Cu$_2$Ge$_3$ [#194] | PET-OMAD-S (machine-learned potential) | G$_H$ 30.58 GPa | polycrystalline Young's modulus (Hill) 83.23 GPa | elastic stiffness constant C$_{11}$ 140.2 GPa | elastic stiffness constant C$_{12}$ 89.86 GPa | elastic stiffness constant C$_{13}$ 62.89 GPa | elastic stiffness constant C$_{33}$ 186.0 GPa
SrTaO$_3$ [#140], uniaxial strain ε = +0.5% along [110] | WC | DOS near E$_F$ (about ±0.2 eV) 0.244 states/eV per atom
Cs2HfO3 [P21/c] | HSE06 | theoretical lowest direct bandgap 4.483 eV
YCrNi$_4$ [#216] | PBEsol | magnetization M 0.85 μ_B/atom
SrMnCl4 [P2/m, No. 10], in the CaMnCl4 lattice | rev-vdW-DF2 | magnetization M 0.83 μ_B/atom
LaNi$_2$S$_4$ [#88], without spin polarization | PBEsol | lattice constant a 6.714 Å | cell parameter along the c axis 11.47 Å | crystallographic density D$_x$ 4.940 g cm⁻³ | nearest-neighbor distance averaged over all atoms 2.274 Å
Cr$_3$Al$_2$Ga$_2$ [#65] | PBEsol+DMFT | theoretical band-gap energy 0.00 eV
Cu$_4$CrTe$_3$Se [#8] | MACE-MPA-0 (machine-learned potential) | wavenumber of the lowest-lying optical phonon at the Brillouin zone centre (negative if imaginary) 55.60 cm-1
In5PAs4 [R-3m] | HSE06 (remark: doubtful: it includes the strain energy of another functional's geometry) | E$_{form}$ -0.07 eV per atom
kesterite MgCu$_2$SnSe$_4$ | PET-OMAD-S (machine-learned potential) | V/N 23.6 Å^3/atom
KAlTe$_2$ [#84], -1.5% (001) biaxial strain | SOGGA | m$_e$* 0.67 m0
CdPb$_4$Se$_5$ [#139], +2% (110) biaxial strain | HSE06 | lattice constant a 4.371 Å | cell parameter along the c axis 30.84 Å | crystallographic density D$_x$ 7.533 g cm⁻³ | nearest-neighbor distance averaged over all atoms 2.868 Å | shortest Se–X distance (X in the first shell) 2.749 Å | longest Se bond length in the first coordination shell 3.476 Å
CO$_2$ [#60], pressure: 4.5 GPa | vdW-DF3-opt2 (remark: without LO-TO splitting) | highest optical phonon frequency at Γ 2423 cm-1; vs observed: CO2 (alpha-CO2 (cubic), Pa-3): highest zone-centre phonon = 2344 cm⁻¹ (film, 65 K, infrared transmission spectroscopy)
FeRu$_3$Al$_{12}$ [#38], -0.75% (001) biaxial strain | r2SCAN | longest Al bond length in the first coordination shell 2.559 Å | out-of-plane strain ε$_⊥$ for the (001) orientation 0.426 %
ZrAu$_4$ [#87] | PBEsol | V/N 17.5 Å^3/atom
NpBr$_4$ [#141] | PBEsol+SOC | magnetization M 0.54 μ_B/atom